First-principles data

| compound | symmetry | case | functional | calculated band gap [eV] | measured |
|---|---|---|---|---|---|
| wurtzite SiGe | P63mc | +1% uniaxial strain along [1-100] | GFN1-xTB (tight binding) | 0.37 | Si0.5Ge0.5 (alloy, amorphous): optical gap 1.45 eV (film, hydrogenated a-Si,Ge:H, about 50 at.% Ge, glow discharge, Tauc plot) |
| phenacite-type germanium nitride | - | - | TASK | 3.39 | - |
| orthorhombic Ru2P (diruthenium phosphide) | Pnma, No. 62 | +0.5% biaxial strain in the (001) plane | AM05 | 0.00 | - |
| NbWCN | Pmn21 | - | DFT (r2SCAN) | 0.00 | - |
| CdPbSe2 | P4mm | at 4 GPa | SCAN | 0.00 | - |
| Ga3AlN4 | Pm | - | HSE06@PBE | 3.47 | Ga3AlN4 (alloy, P63mc): band gap 3.95 eV (film, 106 nm, 300 K, spectroscopic ellipsometry) |
| orthorhombic MnFeNi2P2 | Pmn21, No. 31 | - | DFT (LDA) | 0.00 | - |
| In3P2As | P3m1 | - | GLLB-SC | 0.73 | - |
| rhombohedral ZnSnAsSb | R3m, No. 160 | +1% uniaxial strain along [1-100] | DFT (PBE) | 0.00 | - |
| tetragonal HfTiO4 (hafnium titanate) | P-4m2, No. 115 | - | hybrid DFT (HSE06) | 3.89 | HfTiO4 (orthorhombic, Pbcn): optical gap 3.42 eV (film, annealed, indirect allowed transition, XPS Hf:Ti 0.38:0.62, optical absorption) |
| monoclinic MgZnCo2F10 | C2, No. 5 | - | PBE0 | 4.28 | - |
| hexagonal WSeTe | P-6m2, No. 187 | +1% biaxial strain in the (0001) plane | LDA (VWN) | 0.53 | - |